γ-lithium boronitride / r2SCAN / formation energy from the elements -0.96 eV/atom; vs expt.: Li3BN2 (P42/mnm): formation enthalpy -534 kJ/mol (give or take 0.029)
Mg3Se2S in P-3m1 / HSE06 / theoretical band gap 2.81 eV